{"formula": "TaVGa", "sg": "Imma", "xc": "MACE-MPA-0 (machine-learned potential)", "lowest optical phonon at the zone centre (negative if imaginary) [cm⁻¹]": 87.36}
{"formula": "B19 MoRh", "case": "+2.4% strain along [010], no Poisson relaxation", "xc": "PET-OMAD-S (machine-learned potential)", "lowest optical phonon at the zone centre (negative if imaginary) [cm⁻¹]": 95.14}
{"formula": "LaAuSn", "sg": "P6₃mc", "case": "+2% (0001) biaxial strain", "xc": "PET-OMat-S (machine-learned potential)", "lowest optical phonon at the zone centre (negative if imaginary) [cm⁻¹]": 53.77}
{"formula": "Sr₂InNbO₆", "sg": "Fm3̄m", "xc": "DFT-r2SCAN", "lowest optical phonon at the zone centre (negative if imaginary) [cm⁻¹]": -168.8, "mean electronic relative permittivity": 4.242, "long-wavelength refractive index (mean over directions)": 2.060, "birefringence (extraordinary less ordinary index)": 0.000}
{"formula": "Ti₄Pt₄GeSi₃", "sg": "I4̄2m", "xc": "PET-OMAD-S (machine-learned potential)", "lowest optical phonon at the zone centre (negative if imaginary) [cm⁻¹]": 103.5, "mean lattice thermal conductivity at 300 K [W/(m K)]": 21.62, "lattice thermal conductivity across the c axis at 300 K [W/(m K)]": 22.97, "lattice thermal conductivity along the c axis at 300 K [W/(m K)]": 18.91, "mean lattice thermal conductivity at 300 K with a single isotope of each element [W/(m K)]": 22.16}
{"formula": "Ba₂V₃O₉", "sg": "P2₁", "case": "+1% (001) biaxial strain", "xc": "DFT-r2SCAN", "lowest optical phonon at the zone centre (negative if imaginary) [cm⁻¹]": 46.75}
{"formula": "anatase TiO₂", "case": "applied [100]–[001] shear of +1.5%", "xc": "DFT-PBEsol", "lowest optical phonon at the zone centre (negative if imaginary) [cm⁻¹]": 134.8, "lattice thermal conductivity across the c axis at 300 K [W/(m K)]": 10.55, "expt.": "TiO2 (I41/amd): thermal conductivity 13.9 W/(m K) (film, 345 nm, in the basal plane, 295 K, beam-offset time-domain thermoreflectance)"}
{"formula": "GaAl2N3", "sg": "P4/nmm", "xc": "DFT-r2SCAN", "lowest optical phonon at the zone centre (negative if imaginary) [cm⁻¹]": 152.7, "mean lattice thermal conductivity at 300 K [W/(m K)]": 21.85, "lattice thermal conductivity across the c axis at 300 K [W/(m K)]": 24.89, "lattice thermal conductivity along the c axis at 300 K [W/(m K)]": 15.79, "mean lattice thermal conductivity at 300 K with a single isotope of each element [W/(m K)]": 21.97}
{"formula": "TiRh₂Li", "sg": "P4/mmm", "xc": "PET-MAD-S 1.6 (machine-learned potential)", "lowest optical phonon at the zone centre (negative if imaginary) [cm⁻¹]": 125.3}
{"formula": "Ta₂Mn", "sg": "P2₁/m", "xc": "DFT-r2SCAN", "lowest optical phonon at the zone centre (negative if imaginary) [cm⁻¹]": 76.26}
{"formula": "ordered Cd₀.₇₅Hg₀.₂₅Se", "sg": "R3m", "xc": "PET-OMat-S (machine-learned potential)", "lowest optical phonon at the zone centre (negative if imaginary) [cm⁻¹]": 21.96}
{"formula": "TaNbV2O10", "sg": "Amm2", "xc": "PBEsol+U", "lowest optical phonon at the zone centre (negative if imaginary) [cm⁻¹]": -53.25, "mean electronic relative permittivity": 5.292, "long-wavelength refractive index (mean over directions)": 2.300}